{"formula": "Mg2CdZn3O6", "sg": "Cm", "case": "Y substituting for Mg (site 2 of 2), 1 in 6", "xc": "DFT (r2SCAN)", "calculated widest DOS gap near the Fermi level EF [eV]": 1.553, "calculated occupied-unoccupied gap [eV]": 0.000}
{"formula": "ordered CuInS1.5Se0.5", "sg": "C2, #5", "case": "neutral Se_S center (site 2 of 2), 32-atom supercell", "xc": "PBEsol0", "calculated widest DOS gap near the Fermi level EF [eV]": 1.744, "calculated occupied-unoccupied gap [eV]": 1.744, "experiment": "CuInS1.5Se0.5 (alloy, I-42d): band gap 1.3 eV (film, spray pyrolysis)"}
{"formula": "beta-BiI", "sg": "C2/m, #12", "xc": "hybrid DFT (HSE06)", "calculated widest DOS gap near the Fermi level EF [eV]": 1.003, "calculated occupied-unoccupied gap [eV]": 1.003, "experiment": "band gap 0.14 eV (ARPES on cleaved)"}
{"formula": "ZrO2", "sg": "P-3m1, #164", "xc": "MS2", "calculated widest DOS gap near the Fermi level EF [eV]": 4.190, "calculated occupied-unoccupied gap [eV]": 4.190, "experiment": "ZrO2 (phase not stated): band gap 5.8 eV (indirect)"}
{"formula": "Sr2ZnMoO6", "sg": "I4/m, #87", "xc": "hybrid DFT (HSE06)", "calculated widest DOS gap near the Fermi level EF [eV]": 3.597, "calculated occupied-unoccupied gap [eV]": 3.597, "experiment": "band gap 2.7 eV (powder, diffuse reflectance)"}
{"formula": "Mg2TiGeO6", "sg": "R3, #146", "xc": "DFT (r2SCAN)", "calculated widest DOS gap near the Fermi level EF [eV]": 3.600, "calculated occupied-unoccupied gap [eV]": 3.600}
{"formula": "GeSi5", "sg": "Imm2", "case": "P substituting for Si (next to 2 Ge and 2 Si), 1 in 25", "xc": "DFT (PBE)", "calculated widest DOS gap near the Fermi level EF [eV]": 0.594, "calculated occupied-unoccupied gap [eV]": 0.000}
{"formula": "CsLaNF", "sg": "R3m", "case": "O substituting for N, 1 in 7", "xc": "DFT (PBEsol)", "calculated widest DOS gap near the Fermi level EF [eV]": 1.550, "calculated occupied-unoccupied gap [eV]": 0.000}
{"formula": "ordered Mg2Ge0.5Si0.5O4", "sg": "Ima2, #46", "case": "Ag_Mg center (site 1 of 4), site fraction 1/8", "xc": "DFT (LDA)", "calculated widest DOS gap near the Fermi level EF [eV]": 1.492, "calculated occupied-unoccupied gap [eV]": 0.081}
{"formula": "ordered Sn0.75Si0.25C", "sg": "P-43m, #215", "case": "neutral H_i center, 32-atom supercell", "xc": "PBE+D3", "calculated widest DOS gap near the Fermi level EF [eV]": 1.629, "calculated occupied-unoccupied gap [eV]": 0.000}
{"formula": "Ga5AlAs6", "sg": "R3, #146", "xc": "r2SCAN+rVV10", "calculated widest DOS gap near the Fermi level EF [eV]": 0.837, "calculated occupied-unoccupied gap [eV]": 0.837}
{"formula": "ordered W0.25Mo0.75S0.75Se1.25", "sg": "P3m1, #156", "xc": "optB88-vdW", "calculated widest DOS gap near the Fermi level EF [eV]": 0.263, "calculated occupied-unoccupied gap [eV]": 0.263}
{"formula": "ordered Ge0.5Si2.5N4", "sg": "Pm, #6", "case": "Sb_Si center (site 5 of 5), with 20% antimony", "xc": "r2SCAN0", "remark": "doubtful", "calculated widest DOS gap near the Fermi level EF [eV]": 1.550}
{"formula": "ordered Mg0.5Cd0.5Te", "sg": "P-4m2, #115", "case": "Ag_Mg center, site fraction 1/8", "xc": "DFT (PBE)", "calculated widest DOS gap near the Fermi level EF [eV]": 1.426, "calculated occupied-unoccupied gap [eV]": 0.000}
{"formula": "ordered WSe1.25Te0.75", "sg": "P3m1, #156", "xc": "B3LYP", "calculated widest DOS gap near the Fermi level EF [eV]": 1.391, "calculated occupied-unoccupied gap [eV]": 1.391}
{"formula": "ordered AlSeCl0.5Br0.5", "sg": "Pmm2, #25", "case": "neutral Se_Cl center, -1.2% biaxial epitaxial strain on (001) (ordered-phase indexing), 24-atom simulation cell", "xc": "r2SCAN+D3(BJ)", "calculated widest DOS gap near the Fermi level EF [eV]": 1.455, "calculated occupied-unoccupied gap [eV]": 0.000}